Simulation summary

We ran r2SCAN+rVV10 on Al2ZnTe4 (I-4, #82) and found that its volume is 31 Å³/atom.

When Sr3Ca4PbCo4P8O32 (P1, #1) is calculated with r2SCAN+U, the calculated band gap is 3.5 eV.

When Ca2PN3 (Cmce, #64) is calculated with DFT-r2SCAN, the shear modulus is 77 GPa and the Young's modulus is 192 GPa.

When MoCeF6 (P312, #149) is calculated with r2SCAN+U, the formation energy is -3.5 eV/atom.

We ran r2SCAN+rVV10 on AlGa2AsTe3 (Cm, #8) and found that its calculated band gap is 0.9 eV.

When Co4Fe3Si (I4/mmm, #139) is calculated with DFT-r2SCAN, the largest atomic moment is 3.13 μB, the magnetisation is 2.04 T, the size of the spin polarisation at Fermi level is 28 % and the lead of parallel spins over the best other order is 202 meV per magnetic atom.

When cubic SnBaO3 is calculated with DFT-HSE06, the calculated least direct gap is 2.95 eV. Experimentally, SnBaO3 (Pm-3m) has a smallest direct gap of 3.57 eV (cubic perovskite, single crystal, 300 K, STEM-EELS).

We ran DFT-r2SCAN on CsAlO2 (Fd-3m) and found that its formation energy is -2.8 eV/atom.

When Pd2Te (100) (Pnma, #62) is calculated with RPA, on RPBE's structures, the adsorption energy of H in the RPA is -0.08 eV.

We ran DFT-r2SCAN on BiLaO4 (C2/c, #15) and found that its magnetic moment is 0.0 μB/atom.

We ran DFT-r2SCAN on a neutral Sb vacancy in half-Heusler TiRhSb (F-43m) and found that its change of the net moment by a vacancy is 1 μB.

We ran an estimate of Eu²⁺'s light (r2SCAN+U ΔSCF and a learned potential's force constants) on beta-Ca2SiO4 (P2_1/c, #14) (site: Ca1) and found that its estimated Stokes shift of Eu²⁺ is 0.94 eV and its estimated width of Eu²⁺'s emission band at 300 K is 395 meV.

We ran DFT-r2SCAN on the (0001) surface of Zr5GeSb3 (P63/mcm) and found that its work function is 3.4 eV.

When MnNa2As2 (010) (Ibam, #72) is calculated with RPBE, the adsorption energy of N by RPBE is 0.67 eV.

We ran r2SCAN+rVV10 on Pb4SeS3 (R-3m, #166) and found that its shear modulus is 32 GPa and its Young's modulus is 82 GPa.

When Zn2HgSe3 (Cc, #9) is calculated with G0W0@r2SCAN, the calculated band gap by G0W0 is 1.54 eV.

We ran DFT-r2SCAN on fluorite CaF2 and found that its density is 3.22 g/cm³, its energy above competing phases is -1359 meV/atom and its cohesive energy is 5.53 eV/atom. Experiment gives it a density of 3.2 g/cm³ (fluorite, colorless) and a cohesive energy of 5.35 eV per atom.

When Pr3Re2O9 (P-1) is calculated with DFT-r2SCAN, the density is 8.17 g/cm³ and the energy above competing phases is -5 meV/atom.

We ran DFT-r2SCAN on interstitial S in Co13Ir2 (P-1) (remark: with the framework broken) and found that its binding energy of one added S atom is -2.15 eV.

We ran r2SCAN+rVV10 on Cu2SnS3 (Cc) and found that its bulk modulus is 78 GPa.

When Re4As6Se3 (R3m, #160) is calculated with DFT-HSE06, the calculated least direct gap is 0.29 eV.

When PbPdPr (10-11) (P-62m, #189) is calculated with DFT-r2SCAN, the surface energy is 1.0 J/m2.

When Sn2Th3N2 (111) (C2/m, #12) is calculated with r2SCAN+rVV10, the work function is 3.6 eV.

When CuCrAs2S6 (P21/c) is calculated with r2SCAN+rVV10, the barrier to sliding is 2.35 meV/Å² and the barrier to sliding, at the harder gap if there are two is 2.35 meV/Å².

We ran DFT-r2SCAN on Ti3O4F (001) (C2/m, #12) and found that its surface energy is 0.8 J/m2.

When PdN6O14 (P2_1/c, #14) is calculated with DFT-HSE06, the calculated band gap is 2.1 eV.

When FeSrNaF6 (P2_12_12_1, #19) is calculated with r2SCAN+U (remark: the magnetic order is undecided), the largest atomic moment is 4.08 μB, the magnetisation is 0.45 T and the lead of parallel spins over the best other order is 0.0 meV per magnetic atom.

We ran r2SCAN+rVV10 on ScHoTe (P4/nmm, #129) (remark: 4f moments left out; the magnetic order is undecided) and found that its magnetic moment is 0.0 μB/atom.

We ran DFT-r2SCAN on NaNi3O4 (P-1) (remark: the magnetic order is undecided) and found that its largest atomic moment is 1.59 μB, its magnetisation is 0.16 T, its size of the spin polarisation at Fermi level is 100 % and its lead of parallel spins over the best other order is -63 meV per magnetic atom.

When AgRhCaH6 (F-43m, #216) is calculated with DFT-r2SCAN, the formation energy is -0.4 eV/atom.

When TiZr3N4 (Cmmm, #65) is calculated with DFT-r2SCAN, the bulk modulus is 264 GPa.

We ran DFT-r2SCAN on Pd7W (114) (I4/mmm, #139) and found that its surface energy is 1.6 J/m2.